First-principles data

Within PBEsol, monoclinic CuNbO3 (P21/c, #14) is found to have a photon energy at which the absorption coefficient reaches 10 μm⁻¹ of 1.531 eV, a reflectivity at 589 nm of 36.32 %, a refractive index n (λ = 589 nm) of 3.275, a refractive index n (λ = 193 nm) of 1.910 and an absorption index k at 193 nm of 1.473.
Rb4KI5 (Immm) was studied in r2SCAN, where its E_f equals -1.84 eV per atom.
orthorhombic Sr2CuO3 (Immm, #71) (under biaxial strain of -1.5% in the (100) plane) was studied in BEEF-vdW, where its DOS within ~0.2 eV of EF equals 0.127 states/eV per atom, its ΔE vs. the undeformed cell equals 5.616 meV/atom and its average in-plane normal stress (+ tensile, − compressive) equals -3.846 GPa.
NbF5 (P4/n) was studied in rev-vdW-DF2, where its electron band mass equals 3.24 m_e.
TlPbI3 (Cmcm) (+2.4% biaxial strain in the (001) plane) was studied in r2SCAN, where its hole effective mass (harmonic mean over directions) equals 0.809 m_e, its ΔE vs. the undeformed cell equals 4.356 meV/atom and its average in-plane normal stress (+ tensile, − compressive) equals 0.674 GPa.
Experiment gives LiBr (Fm-3m) a volume of 20.81 Å³/atom (diffraction). Within r2SCAN, wurtzite LiBr (P63mc) is found to have a volume per atom of 25.3 Å3/atom.
cubic FeRh2In (Fm-3m, #225) was studied in SOGGA, where its total magnetic moment per atom equals 1.06 μB per atom.
Within SCAN+rVV10, trigonal AuIn2SnBi (P3m1, #156) is found to have a DOS within ~0.2 eV of EF of 0.455 states/eV per atom.
triclinic C6H10Cl4N4Pt (P-1, #2) was studied in r2SCAN+D3(BJ) (remark: doubtful), where its hole effective mass (harmonic mean over directions) equals 4.769 m_e.
rhombohedral MnCu2TeO6 (R3, #146) was studied in PBEsol+SOC, where its total magnetic moment per atom equals 0.30 μB per atom.
tetragonal Mn6ZnSnN2 (P4/mmm, #123) was studied in r2SCAN, where its total magnetic moment per atom equals 2.06 μB per atom.
Within r2SCAN, monoclinic RhLiZnGa (Pm, #6) (+2.25% uniaxial deformation along [001], cell otherwise fixed) (remark: doubtful: the cell may not be fully relaxed) is found to have a maximum distance from Rh to its first-shell neighbors of 3.270 Å.
Within PBEsol, Lu2CrAlO6 (P4/mmm) (remark: not the ground state; without LO-TO splitting) is found to have a highest Γ-point phonon frequency of 865 cm⁻¹.
Within HSE06+D3(BJ), monoclinic C10H10Br4N2Zn (P21/c, #14) (lattice fixed to that of C10H10Cl4N2Zn) is found to have a computed Eg of 2.91 eV.
trigonal Mn6SiC2F6 (P-31m, #162) was studied in r2SCAN+rVV10, where its ρ equals 4.585 g/cc, its average distance from each atom to its closest neighbor equals 2.085 Å, its a-axis length equals 5.560 Å, its c-axis lattice parameter equals 6.708 Å and its average distance from the Mn site to its 6 nearest neighbors equals 2.201 Å.
Within MACE-MPA-0 (machine-learned potential), Ti3Ta3C4 (P3m1) is found to have a volume per atom of 12.9 Å3/atom.
Within PBEsol, monoclinic Cu4PtNi (Pm, #6) is found to have an E_f of -0.05 eV per atom.
tetragonal AlB4N5 (I-4, #82) (+3% uniaxial deformation along [001], cell otherwise fixed) was studied in HSE06+BSE, where its BSE refractive index at 589 nm equals 2.183.
C28H32ZnO9 (C2) was studied in LDA, where its electron band mass equals 2.90 m_e.
K2Cd (P6/mmm) was studied in PBEsol, where its Debye temperature from elastic wave velocities equals 76.07 K.
orthorhombic BaGdGe2 (Cmcm, #63) was studied in PBEsol, where its ρ equals 6.724 g/cc, its average distance from each atom to its closest neighbor equals 2.879 Å, its a-axis length equals 4.437 Å, its cell length b equals 14.90 Å, its c-axis lattice parameter equals 6.574 Å and its average distance from the Gd site to its 8 nearest neighbors equals 3.103 Å.
Within HSE06, trigonal Ca3Mg6BiSb2As3 (P31m, #157) is found to have a computed direct gap Eg,dir of 1.514 eV and a hole effective mass (harmonic mean over directions) of 0.257 m_e.
Within WC, tetragonal Pb2ZnReO6 (I4/m, #87) is found to have a total magnetic moment per atom of 0.04 μB per atom.
monoclinic Sr2RuAuZn6 (C2/m, #12) was studied in BEEF-vdW (remark: doubtful: it includes the strain energy of another functional's geometry), where its E_f equals -0.19 eV per atom.
orthorhombic Nb2InSn3 (Fdd2, #43) was studied in r2SCAN, where its E_f equals -0.09 eV per atom.
AgH4WNSe4 (I-4) was studied in rev-vdW-DF2, where its photon energy at which the absorption coefficient reaches 10 μm⁻¹ equals 1.481 eV, its reflectivity at 589 nm equals 27.27 %, its refractive index n (λ = 589 nm) equals 2.702, its absorption index k at 589 nm equals 1.075, its refractive index n (λ = 193 nm) equals 1.886 and its absorption index k at 193 nm equals 1.316.
Within r2SCAN-L, tetragonal BiGa2AlN4 (I-4, #82) is found to have an electron band mass of 0.57 m_e.
Within r2SCAN+rVV10+SOC, orthorhombic Ag3NbSe2Te2 (Fmm2, #42) (lattice fixed to that of K3NbSe2Te2) is found to have a hole effective mass (harmonic mean over directions) of 0.705 m_e.
orthorhombic In4GaAsSb4 (Imm2, #44) (under biaxial strain of +0.8% in the (001) plane) was studied in PBEsol, where its average in-plane normal stress (+ tensile, − compressive) equals 0.467 GPa.
orthorhombic Cd2LuPt (Cmcm, #63) was studied in HSE06, where its computed Eg equals 0.00 eV.
B6Bi (R-3m) was studied in optB88-vdW, where its volume per atom equals 10.9 Å3/atom.
Within HSE06, Y4N2STe2 (C2/m) (+0.8% uniaxial strain along [001]) is found to have a volume per atom of 24.1 Å3/atom.